First-principles data

Cl/Mo(110) with 3.6 Cl atoms nm⁻² adsorbed on the originally clean surface, lateral cell area of 0.84 nm² by rev-vdW-DF2//r²SCAN+rVV10 (remark: r2SCAN+rVV10 missed its lab check on level shifts) => work function 4.67 eV, change in work function from the unmodified surface -0.11 eV
alpha-quartz O₂Si, Ptᵢ, spin-polarized, total moment 1 μB at charge state -1 and 0 μB at charge state -2, not the lowest-energy structure but a metastable one at charge state -2 by HISS (remark: one charge is never the lowest (negative U); such values missed their lab check) => vertical photoionization energy (electron release from charge -2) 3.31 eV, vertical emission energy if radiative (hole capture at charge -2) 5.66 eV
low-density amorphous structure of InGaZnO₄ at 4.75 grams per cubic centimetre, Zn atom (neighbours O at 1.94, 1.98, 1.99 and 2.44 Å; H at 1.78 Å; nearest metal Ga at 2.92 Å; 1.78 Å from the defect) at an O vacancy holding two H (charge 0; as two H on metals; the missing O was bonded to 2 In and 1 Zn; nearest metals In at 2.1 Å, In at 2.5 Å, Zn at 2.5 Å, Zn at 2.6 Å and Zn at 3.7 Å) by DFT (r2SCAN) (remark: not checked against measurements; a learned potential made the glass; with the core hole its sign may differ) => initial-state Zn 1s binding-energy shift (relative to its element's mean in the defect-free film) 0.60 eV, initial-state Zn 1s binding-energy shift (relative to the same atom without the defect) -0.04 eV
In-doped tetragonal (P42/nmc) ZrO₂ with In on 6.25% of cation sites and compensating vacancies on 1.56% of O sites, polar-phase (111) in-plane lattice, ε_∥ = -2%, this phase in its lowest-energy epitaxial orientation, single quasirandom Zr₃₀In₂O₆₃ supercell by DFT (r2SCAN) (remark: not checked against measurements; the tetragonal cell is distorted, and is tetragonal only on average) => shortest edge of the pseudocubic cell 5.097 Å, middle edge of the pseudocubic cell 5.103 Å, longest edge of the pseudocubic cell 5.243 Å
c-Si, Se_{Si}-Zn_{Si} complex, charge 0, atom: Se with 3 Si at 2.45 Å and 1 Zn at 2.63 Å, part of the defect by r²SCAN ΔSCF (remark: such values missed their lab check, which had only other elements; one k-point can split like atoms by about 0.3 eV; less sure, as charge may have moved towards the hole) => core-level Se 3d binding-energy shift (relative to Se on Si's site at charge 0) 0.43 eV, final-state (screening) part of the Se 3d shift (relative to Se on Si's site at charge 0) 0.23 eV
hexafluorobutadiene adsorbed on fluorinated monoclinic HfO2(001), with 7.6 bridging F per nm², coverage 0.95 per nm², intact by ωB97M-V//r²SCAN+rVV10 (remark: not checked against measurements; one of several forms of this termination; the surface is metastable, as it has a lower form; at best metastable, as a reacted form is lower in r2SCAN+rVV10) => adsorption energy (negative if bound) -0.98 eV
reaction Rh(CH₂CHCHCH₂)* + O* → Rh(CH₂CHCHCH)* + OH* on the Rh(111) surface by rev-vdW-DF2 (remark: this method puts whole depositions too far uphill) => reaction energy (each species adsorbed separately) 0.08 eV
H at an interstitial site in amorphous In-Ga-Zn oxide (In:Ga:Zn = 3:1:2 at. ratio), averaged over samples by DD-PBE0 + transition-state theory with r²SCAN prefactors (remark: a learned potential made the glass; the activation energy is too high, to judge by measurements) => log10 of the defect's diffusivity in cm²/s (charge +1, at 100 °C) -18.0, log10 of the defect's diffusivity in cm²/s (charge +1, at 200 °C) -14.5, log10 of the defect's diffusivity in cm²/s (charge +1, at 300 °C) -12.2, log10 of the defect's diffusivity in cm²/s (charge +1, at 400 °C) -10.7
adsorbate-free monoclinic ZrO₂(1̄11), reaction HfCl4 → HfCl3* + Cl* (dissociative adsorption), 1.33 nm² slab cell by r²SCAN+rVV10 => length of the new Hf-O bond in the product 1.95 Å, length of the new Cl-Zr bond in the product 2.44 Å
clean (111) facet of Cu, reaction CH3O3S* → CH3O2S* + O* at a full inhibitor layer of methanesulfonic acid (bound by MeSO3H → CH3SO3* + ½ H2; 5.4 per nm²), lateral cell area: 1.48 nm² by r²SCAN+rVV10 (remark: this method missed its lab check on layers' densities and losses; other bonds change too; the initial surface has a lower form) => activation barrier 1.67 eV
a-InGaZnO (In:Ga:Zn = 5:1:3), O atom (bonded to 2 In, 1 Ga and 1 Zn; 3.92 Å from the defect) at interstitial H (charge -1; as a hydroxyl; nearest metals Zn at 2.4 Å, In at 2.6 Å, Zn at 2.6 Å, In at 2.7 Å and Zn at 2.9 Å) by LAK on r²SCAN geometries (remark: such values missed their lab check; a learned potential made the glass; it may ionize in a larger cell; metals trap two of the electrons, and in HSE06 such forms are almost never as stable as charge +1; includes a lasting rearrangement of the glass) => quadrupole coupling C_Q of ¹⁷O -1.77 MHz
AsRuZr (P6̄2m) by DFT (r2SCAN) => lattice constant a 6.592 Å, lattice constant c 3.923 Å; vs measured: a = 6.586, c = 3.891 Å
chlorine substituting for oxygen in amorphous indium gallium zinc oxide (In:Ga:Zn = 1:3:2), O site originally coordinated by Ga (1.89 Å) and three Zn (1.99, 1.99, 2.00 Å), E_F at the CBM, referenced to ½Cl₂ and ½O₂ by DFT (r2SCAN) (remark: a learned potential made the glass; not checked against measurements; one site in one model; in a larger cell the conduction band may take its electrons; the ion has left its site, so it's more like an interstitial near a neutral vacancy; includes a lasting rearrangement of the glass) => formation energy (charge -1) 3.52 eV
aqueous [TeO2(OH)4]²⁻, octahedral, singlet by B3LYP-D4/C-PCM with 12 explicit outer waters => mean bond length from Te to oxo 1.901 Å, mean bond length from Te to hydroxide 2.018 Å, mean number of hydrogen bonds donated to the outer waters 3.5, mean number of hydrogen bonds accepted from the outer waters 10
amorphous Ga2O3, O atom (bonded to 3 Ga at 1.83 to 2.11 Å), defect-free, quenched sample 2 by HSE06 on r²SCAN geometries (remark: such values missed their lab check; a learned potential made the glass) => quadrupole coupling C_Q of ¹⁷O -4.14 MHz
OH- and NH-terminated β-Si₃N₄(0001) (6.0 OH/nm², 6.0 NH/nm²), reaction O-H* + MoO2(acac)2 → O-MoO(OH)(acac)2* (MoO2(acac)2 = bis(acetylacetonato)dioxomolybdenum), supercell area 1.50 nm², p_gas = 10 Pa by transition-state theory on optB88-vdW//r²SCAN+rVV10 (remark: r2SCAN+rVV10 missed its lab check on sticking probabilities; a higher saddle may lie on the way; an unconfirmed saddle; from a constrained structure, not a true saddle; the product can fall back, so it assumes a further step that takes 1 s; the slab has a lower form; with estimated vibrations) => log10 of the net rate per site in s⁻¹, ignoring competing reactions (150 °C) -8.8, log10 of the net rate per site in s⁻¹, ignoring competing reactions (250 °C) -8.6, log10 of the net rate per site in s⁻¹, ignoring competing reactions (350 °C) -9.8, log10 of the net rate per site in s⁻¹, ignoring competing reactions (450 °C) -10.7
beryllium-doped Hf₀.₅Zr₀.₅O₂ in the polar Pca2_1 phase, Be on 6.25% of cation sites with compensating V_O on 3.12% of O sites, fully relaxed, one Hf₁₅Zr₁₅Be₂O₆₂ special quasirandom structure (SQS), single-domain, x_1 along the long axis and x_3 along P, with P referenced to fluorite by r²SCAN+rVV10 (remark: not checked against measurements) => piezoelectric constant d33 -0.4 pm/V, piezoelectric constant d31 -1.5 pm/V, piezoelectric constant d32 -2.0 pm/V, piezoelectric constant d15 0.4 pm/V, piezoelectric constant d24 10.7 pm/V, piezoelectric constant d33,f of a clamped film (along c) -1.52 pm/V
Si0.5Ge0.5(100), with OH on each dimer's Si and H on its Ge, on alternate sides of the row, surface Si atom (bonded to 2 Ge, and to 2 O of the adsorbate; 4.3 Å below the adsorbate-free surface's top heavy atom) beside reacted O3 (split into 3 × O (on Si)), coverage 0.82 per nm² by PBEsol ΔSCF on r²SCAN+rVV10 geometries (remark: one random arrangement of the alloy; other products may be lower) => core-level Si 2p3/2 binding energy (from the vacuum level of the adsorbate-free surface, calibrated to one measured line) 104.96 eV, core-level Si 2p3/2 binding-energy shift (relative to the substrate's own line) 1.20 eV
4H-CSi (P6₃mc), Ag_{C}, at the 2b Wyckoff position, CN = 4 (Si), d_avg = 1.88 Å, growth conditions most favourable for incorporation, Δμ(Ag) = 0 eV, Δμ(C) = -0.59 eV, zero = pure element by r²SCAN with HSE06 band edges (remark: a lower state may be missing; not converged with the cell's size; not checked against measurements) => formation energy with Fermi level at valence band top (charge +1) 5.85 eV
exchange reaction NbF₅(g) + Zn(C₂H₅)₂(g) → Nb(C₂H₅)F₄(g) + Zn(C₂H₅)F(g) by PBE0-D3(BJ)//ωB97X-D3(BJ) (remark: not checked against measurements) => reaction enthalpy at 298 K 32.1 kJ/mol
cristobalite-like GeSe₂ (I4̄2d), Fe_{Ge} by r²SCAN+rVV10 => unpaired electrons (charge +1) 3, unpaired electrons (charge 0) 4, unpaired electrons (charge -1) 5, unpaired electrons (charge -2) 4, local moment on the Fe atom (charge +1, in its PAW sphere) 3.07 μB, local moment on the Fe atom (charge 0, in its PAW sphere) 3.28 μB
aqueous oxidation of the Si-Si bond of SiH2(OH)-Si(GeH3)3 (a cluster model of SiGe) by HO2⁻, 3 extra explicit H2O, [etchant] = 1 M, multistep oxidation pathway by r²SCAN-D4/SMD//B3LYP-D4 (remark: this method missed its lab check) => Gibbs energy of the reactant complex relative to the separated reactants (25 °C) -15.3 kJ/mol, Gibbs energy of the first transition state relative to the separated reactants (Si-O forms, 25 °C) 17.9 kJ/mol, Gibbs energy of the intermediate relative to the separated reactants (adduct, 25 °C) -3.5 kJ/mol, Gibbs energy of the second transition state relative to the separated reactants (Si-O forms, Si-Si breaks, O-O breaks and H transfer, 25 °C) -18.8 kJ/mol, Gibbs energy of the product complex relative to the separated reactants (25 °C) -506.2 kJ/mol
gas-phase dissociative ionization e⁻ + Nb(O)Me3 → Nb(O)Me2⁺ + CH3 + 2 e⁻ by ωB97M-V//ωB97X-D3(BJ) (remark: not checked against measurements) => thermochemical threshold energy at 0 K 10.46 eV